Calculated properties

PtHfSi [F-43m] by PBEsol (remark: without LO-TO splitting) -> highest zone-center phonon 262 cm⁻¹
PbBaPI [Pmm2] by PBE (remark: doubtful: the gap is so narrow that the bands may be crossed or inverted) -> calculated band gap 0.07 eV
FeNi [R-3m] by EAM (force field) -> volume 11.3 Å³ per atom; vs lab value: FeNi (P4/mmm): volume = 11.49 Å³/atom (diffraction)
C5Si7 [P3m1] by PBEsol -> volume 11.7 Å³ per atom
AgScSTe [Pmm2] by PBEsol -> volume 22.2 Å³ per atom
Ni2ThP2 [P4/nmm], (100)-plane biaxial strain: +1.5% by SevenNet-l3i5 (machine-learned potential) -> energy relative to the unstrained cell 4.745 meV/atom, mean in-plane stress, positive in tension 3.266 GPa
Hf3TiO8 [P-4m2] by revPBE -> electron effective mass 1.35 electron masses
Zn5CdSeTe5 [P3m1], (11-20)-plane biaxial strain: +1.6% by PBEsol (remark: doubtful: the gap is so narrow that the bands may be inverted) -> electron effective mass 0.07 electron masses
ordered Ta0.5Nb0.5P [Imm2], (100)-plane biaxial strain: +3% by PBEsol (remark: without LO-TO splitting) -> highest zone-center phonon 381 cm⁻¹
PdInSn2 [P-3m1], -1.2% biaxial strain in the (10-10) plane by PBEsol -> density of states within about 0.2 eV of the Fermi level 0.395 states/eV per atom, mean Fermi velocity 7.452 10⁵ m/s, energy relative to the unstrained cell 1.663 meV/atom, mean in-plane stress, positive in tension -0.992 GPa
full-Heusler MnCo2Si by PBEsol -> density of states within about 0.2 eV of the Fermi level 0.300 states/eV per atom, mean Fermi velocity 5.189 10⁵ m/s, spin polarisation near the Fermi level 97.04 %, largest spin moment on one atom 2.932 μB; vs lab value: ordered moment = 3.57 μB (Heusler, for Mn)
Ni3Co3Fe2 [Pmmm], (001)-plane biaxial strain: +1.5% by MEAM (force field) -> energy relative to the unstrained cell 4.274 meV/atom, mean in-plane stress, positive in tension 3.950 GPa
GeNbO4 [R-3m] by SCAN -> calculated band gap 0.00 eV
ordered In0.5Ga0.5N [Pna21] by HSE03 -> calculated band gap 1.37 eV; vs lab value: In0.5Ga0.5N (alloy, wurtzite, P63mc): band gap = 1.75 eV (film, 295 K, optical absorption)
Al3Rh [P4/mmm] by RPBE+SOC -> volume 15.6 Å³ per atom
MnCuS2 [R-3m], lattice parameters set to CuMnSe2 values by PBE -> magnetic moment 1.00 μB per atom
HfSn2TiO8 [P-1] by MACE-MPA-0 (machine-learned potential) -> formation energy -2.60 eV per atom
WSSe [R3m], (0001)-plane biaxial strain: +1.5% by PBE0@PBE -> calculated band gap 1.88 eV; vs lab value: WSSe (R3m): optical gap = 1.77 eV (film, 1 layer, 295 K, micro-photoluminescence peak)
wurtzite CdS [P63mc] by HSE06 -> calculated band gap 2.17 eV; vs lab value: band gap = 2.42 eV (bulk)
ZrTiS2Se2, freestanding sheet by PBEsol -> work function 5.57 eV
ordered In0.5Al0.5N [P3m1] by PBEsol -> volume 12.9 Å³ per atom
zinc blende cadmium telluride by PBEsol -> bulk modulus 42 GPa; vs lab value: bulk modulus = 42 GPa (cubic ZnS type, mean cation polyhedral modulus, equals crystal's by symmetry)
SbGaN2 [P3m1] by PBEsol (remark: doubtful: it includes the strain energy of another functional's geometry) -> formation energy 0.22 eV per atom
Ga2AlP3 [P3m1], +2% uniaxial strain along [0001] by LDA -> calculated smallest direct gap 1.786 eV
YGa2BN4 [Cm] by PBEsol -> mean distance from the Y site to its 4 nearest neighbours 2.142 Å
CuMnO2 [P-1] by PBEsol -> electron effective mass 0.94 electron masses
CdCa2Sb [Amm2] by LDA -> density of states within about 0.2 eV of the Fermi level 0.287 states/eV per atom, mean Fermi velocity 4.811 10⁵ m/s, shear modulus (Hill average) 27.83 GPa, Young's modulus (Hill average) 68.98 GPa, Poisson's ratio (Hill average) 0.239, longitudinal speed of sound in a polycrystal 4.163 km/s
TiZrBa2O6 [P4/mmm], (110)-plane biaxial strain: -3% by PBE0 -> calculated band gap 4.34 eV; vs lab value: unstrained TiZrBa2O6 (alloy, Pm-3m): band gap = 3.3 eV (diffuse reflectance)
ordered Hf0.5Zr0.5O2 [Pc], uniaxial strain ∥ [001]: -0.5% by PBE (remark: doubtful: differences from other cells or methods may come from unequal k-meshes, smearings or other settings) -> electron effective mass 1.98 electron masses
Ga4Te2SeS [P3m1], (0001)-plane biaxial strain: -2.4% by PBEsol0 -> calculated smallest direct gap 1.638 eV
MoMg2N2Cl [P-6m2] by PET-MAD-S 1.6 (machine-learned potential) -> lowest optical phonon at the zone centre (negative if imaginary) -52.75 cm⁻¹
bcc iron [Im-3m], bcc starting configuration by LDA -> magnetic moment 2.19 μB per atom; vs lab value: saturation moment per atom = 2.2 μB (bcc)